Computed values

YInF6 (P4/mmm), +1.5% biaxial strain in the (110) plane, other dimensions held
functional: HSE06@PBE
computed band gap Eg: 6.53 eV

O2 Ti1 (P3221, No. 154), (0001) biaxial strain, ε = -0.8%
functional: PET-OMAD-S (machine-learned potential)
remark: without LO-TO splitting
highest optical phonon frequency at Γ: 972 cm⁻¹
measured: unstrained O2 Ti1 (rutile, P42/mnm): highest zone-centre phonon = 826 cm⁻¹ (Raman)

Br2 Co1 Cr1 S2, two-dimensional crystal, biaxial strain ε∥ = +1%
functional: DFT (PBEsol)
E_vac − EF: 5.77 eV

Nb4 Si12 Ti1 Zr1 (P2, No. 3)
functional: RPBE
remark: doubtful: it includes the strain energy of another functional's geometry
E_f: -0.52 eV atom⁻¹

Au7 Mo1 (Fm-3m, No. 225)
functional: optB88-vdW
remark: doubtful: it includes the strain energy of another functional's geometry
E_f: 0.29 eV atom⁻¹

ordered Ge0.25Si0.75 (P2/m, No. 10), biaxially strained by +2.4% in the (001) plane, cell otherwise fixed
functional: PET-MAD-S 1.6 (machine-learned potential)
remark: without LO-TO splitting
highest optical phonon frequency at Γ: 475 cm⁻¹
measured: Ge0.25Si0.75 (diamond-type random alloy, Fd-3m): highest zone-centre phonon = 502 cm⁻¹ (film, 300 K, Raman scattering)

As2 Ga3 Sb1 (I-4m2, No. 119), fixed Al3As2Sb cell
functional: PET-OMAD-S (machine-learned potential)
C44: 43.66 GPa
ν (Hill average): 0.243
longitudinal wave speed cL in a polycrystal: 4.301 km s⁻¹
transverse elastic wave velocity in the polycrystal: 2.505 km s⁻¹
Debye temperature (elastic): 283.5 K

Co1 Fe5 Ni4 (P2/m, No. 10), (001) biaxial strain, ε = +0.5%
functional: DFT (PBEsol)
computed band gap Eg: 0.00 eV

O5 V2 (Pmmn, No. 59), +2% [100] uniaxial strain, lateral dimensions fixed
functional: DFT-LDA
mean nearest-neighbour distance: 1.698 Å
shortest bond length from O to its first coordination sphere: 1.592 Å
distance from O to its farthest first-shell neighbor: 2.011 Å

Pd3 Rb2 Te4 (Fddd, No. 70)
functional: DFT (PBE)
me*: 0.57 m_0

Co1 Mn1 Ni1 Pd1 (Pmmm, No. 47), (100) biaxial strain, ε = -1%
functional: DFT-LDA
DOS near EF (about ±0.2 eV): 1.434 states/eV per atom
mean Fermi velocity ⟨vF⟩: 2.177 10⁵ m/s
spin polarization P close to the Fermi level: -10.75 %
maximum local spin moment: 3.044 μ_B

K1 O6 Sc1 Zr2 (Pmm2, No. 25)
functional: MACE-MPA-0 (machine-learned potential)
E_f: -3.14 eV atom⁻¹

Cs1 I3 (I4/mmm, No. 139)
functional: DFT (PBEsol)
density ρ: 5.214 g/cm³
mean nearest-neighbour distance: 3.493 Å
cell length a: 4.940 Å
c-axis length: 13.41 Å
average of the 4 shortest interatomic distances from the Cs site: 3.493 Å
measured: Cs1 I3 (orthorhombic, Pnma): density = 4.47 g/cm³ (298 K)

ZrSnSe4, sheet
functional: revPBE
DOS near EF (about ±0.2 eV): 0.191 states/eV per atom

ordered W0.5Mo0.5S2 (Cm, No. 8)
functional: GFN1-xTB (tight binding)
reciprocal of the direction-averaged inverse hole effective mass: 0.757 m_0

Bi1 Sb3 Se3 Te3, two-dimensional crystal
functional: HSE06@PBE
remark: doubtful
ionisation energy: 5.06 eV

TiP-type ZrAs, relaxed from P63/mmc
functional: PET-OMat-S (machine-learned potential)
volume per atom: 20.6 A^3/atom
measured: volume = 20.16 Å³/atom (diffraction)

LiAlC2O6 (R-3)
functional: DFT-LDA
density ρ: 3.084 g/cm³
mean nearest-neighbour distance: 1.428 Å
cell length a: 4.493 Å
c-axis length: 14.22 Å
average of the 6 shortest interatomic distances from the Li site: 2.125 Å

Mo1 Re1 S4 (P-6m2, No. 187), fixed MoReSe4 cell
functional: r²SCAN+rVV10
DOS near EF (about ±0.2 eV): 0.336 states/eV per atom
spin polarization P close to the Fermi level: 36.46 %
maximum local spin moment: 0.554 μ_B

Cd3 H4 O5 (P-3m1, No. 164)
functional: PBEsol+D3
remark: doubtful
reciprocal of the direction-averaged inverse hole effective mass: 1.052 m_0

S8 Sn3 Zr1, two-dimensional crystal, biaxial strain ε∥ = +2.4%
functional: DFT (PBE)
reciprocal of the direction-averaged inverse hole effective mass: 2.117 m_0
E(ε) − E(0): 11.12 meV/atom
mean in-plane stress (σxx + σyy)/2 (negative in compression): 1.757 N/m

Bi1 K1 Li6 O6 (R-3m, No. 166), +1% uniaxial strain parallel to [1-100]
functional: DFT (PBEsol)
me*: 0.49 m_0

Al1 In1 N4 Sc2 (P2/m, No. 10)
functional: DFT (PBE)
remark: without LO-TO splitting
highest optical phonon frequency at Γ: 661 cm⁻¹

rocksalt InN (Fm-3m, No. 225)
functional: vdW-DF2
incompressibility: 106 GPa
measured: bulk modulus = 170 GPa

Ag5 Cu1 In2 (Pmm2, No. 25), applied [100]–[001] shear of +1.8%
functional: SevenNet-0 (machine-learned potential)
E(ε) − E(0): 0.180 meV/atom
shearing stress: 0.178 GPa

Ge3 Ti2 Zr3 (P63/mcm, No. 193)
functional: PET-OMat-S (machine-learned potential)
E_f: -0.81 eV atom⁻¹

Nd2 Ni1 O4 (I4/mmm, No. 139)
functional: DFT (PBEsol)
cell length a: 3.830 Å
c-axis length: 11.86 Å
density ρ: 7.851 g/cm³
mean nearest-neighbour distance: 2.125 Å
shortest bond length from Ni to its first coordination sphere: 1.915 Å
distance from Ni to its farthest first-shell neighbor: 1.915 Å
measured: a = 3.81, c = 12.31 Å (K2MgF4 type)

PdPb2 (I4/mcm)
functional: DFT (PBE)
DOS near EF (about ±0.2 eV): 0.490 states/eV per atom

Pt1 S2 (P-3m1, No. 164)
functional: GFN1-xTB (tight binding)
volume per atom: 16.1 A^3/atom
measured: volume = 18.26 Å³/atom (diffraction)

TaAs (I41md)
functional: WC
remark: doubtful: it includes the strain energy of another functional's geometry
E_f: -0.58 eV atom⁻¹

cadmoselite (CdSe)
functional: MACE-MPA-0+D3(BJ) (machine-learned potential)
volume per atom: 29.0 A^3/atom
measured: volume = 28.05 Å³/atom (diffraction)

Ca2 H6 Ru1 (Fm-3m, No. 225)
functional: DFT (PBEsol)
volume per atom: 10.0 A^3/atom